{"compound": "triclinic Al1 In1 Na2 S3 Se1", "space_group": "P1, No. 1", "method": "DFT-PBEsol", "⟨ε_∞⟩": 4.642, "direction-averaged n(0)": 2.155}
{"compound": "Hf2ZrS2Te2Se2", "space_group": "C2/m", "method": "r2SCAN+D3(BJ)", "average distance from Se to its 3 nearest neighbors [Å]": 2.685, "average distance from Te to its 3 nearest neighbors [Å]": 2.889}
{"compound": "rhombohedral Ge2 Hf1 Mo1", "space_group": "R-3m, No. 166", "method": "DFT-PBEsol", "elastic modulus C13 [GPa]": 131.2, "elastic modulus C33 [GPa]": 182.5, "elastic modulus C44 [GPa]": 110.7, "free-carrier plasma energy averaged over all directions [eV]": 3.232, "unscreened plasma energy in the basal plane [eV]": 3.547, "Drude plasma frequency for light polarized along c [eV]": 2.488}
{"compound": "In5Al2Sb7", "space_group": "R3m", "method": "DFT-HSE06", "calculated VBM–CBM gap [eV]": 0.71}
{"compound": "orthorhombic Ni1 Te1", "space_group": "Cmcm, No. 63", "expt.": "Ni1 Te1 (P63/mmc): volume 18.15 Å³/atom (diffraction)", "method": "DFT-HSE06", "cell volume per atom [Å³ per atom]": 19.1}
{"compound": "orthorhombic Al1 La2 Si2", "space_group": "Immm, No. 71", "method": "PET-OMat-S (machine-learned potential)", "cell volume per atom [Å³ per atom]": 23.4}
{"compound": "monoclinic Be1 Te3 Zn2", "space_group": "Cc, No. 9", "method": "DFT-PBEsol", "ΔE_f [eV/atom]": -0.38}
{"compound": "CsRb2TeF", "space_group": "P4/mmm", "method": "DFT-PBEsol", "bulk modulus K [GPa]": 20}
{"compound": "monoclinic F4 In2 K1 Tl1", "space_group": "Pm, No. 6", "method": "DFT-r2SCAN", "ΔE_f [eV/atom]": -2.13}
{"compound": "Cd4Hg2S3TeSe2", "space_group": "Cm", "method": "SG4", "lowest zone-center optical phonon frequency (negative if imaginary) [cm^-1]": 21.32}
{"compound": "RuPt3", "space_group": "P4/mmm", "method": "DFT (LDA)", "calculated VBM–CBM gap [eV]": 0.00}
{"compound": "monoclinic Pd2 Sc2 Zn1", "space_group": "C2/m, No. 12", "method": "DFT-r2SCAN", "D(E) averaged from about 0.4 eV below to about 0.4 eV above E_F [states/eV per atom]": 0.650}
{"compound": "tetragonal Fe1 Hf1 Ni1 Si2", "space_group": "I-4m2, No. 119", "system": "-1.6% uniaxial strain along [001]", "method": "MS-B86bl", "D(E) averaged from about 0.2 eV below to about 0.2 eV above E_F [states/eV per atom]": 0.481, "strain-induced change in total energy [meV/atom]": 3.225, "tension-positive uniaxial stress [GPa]": -4.553}
{"compound": "CaCdPH", "space_group": "P63mc", "method": "DFT-HSE06", "calculated VBM–CBM gap [eV]": 1.87}
{"compound": "tetragonal Ba1 Ca2 Sr1 Zn1", "space_group": "P4/mmm, No. 123", "method": "PET-OMat-S (machine-learned potential)", "bulk modulus K [GPa]": 16}
{"compound": "orthorhombic Al1 S1 Te1", "space_group": "Cmcm, No. 63", "system": "at 4.5 GPa", "method": "DFT-HSE06", "lowest zone-center optical phonon frequency (negative if imaginary) [cm^-1]": -195.0}
{"compound": "monoclinic Ca1 Cs2 Se4 Th1", "space_group": "P2/m, No. 10", "method": "DFT-PBEsol", "aggregate shear-wave velocity V_S [km s⁻¹]": 1.890, "Debye temperature from elastic wave velocities [K]": 194.5}
{"compound": "cubic Ag5 Mg1", "space_group": "F-43m, No. 216", "method": "DFT-r2SCAN", "calculated VBM–CBM gap [eV]": 0.00}
{"compound": "tetragonal Co1 Ni1 Zr4", "space_group": "I422, No. 97", "method": "DFT (LDA)", "D(E) averaged from about 0.4 eV below to about 0.4 eV above E_F [states/eV per atom]": 1.109}
{"compound": "tetragonal Ca1 In1 Mg1", "space_group": "I4/mmm, No. 139", "method": "DFT-r2SCAN", "ΔE_f [eV/atom]": -0.37}
{"compound": "Cd2Ge2AsP3", "space_group": "C2", "method": "DFT-PBEsol", "cell volume per atom [Å³ per atom]": 22.8}
{"compound": "orthorhombic Mo1 Nb2 W1", "space_group": "Ama2, No. 40", "method": "DFT-HSE06", "cell volume per atom [Å³ per atom]": 16.9}
{"compound": "InLaPt2Al2", "space_group": "P-3m1", "method": "rev-vdW-DF2", "elastic modulus C33 [GPa]": 116.6, "elastic modulus C44 [GPa]": 39.93, "ν (Hill average)": 0.334, "longitudinal wave velocity of the polycrystalline aggregate [km s⁻¹]": 4.079, "aggregate shear-wave velocity V_S [km s⁻¹]": 2.039, "Debye temperature from elastic wave velocities [K]": 249.5}
{"compound": "orthorhombic In1 N8 Sc6 Y1", "space_group": "Cmmm, No. 65", "method": "DFT-HSE06", "calculated minimum direct band gap [eV]": 1.454}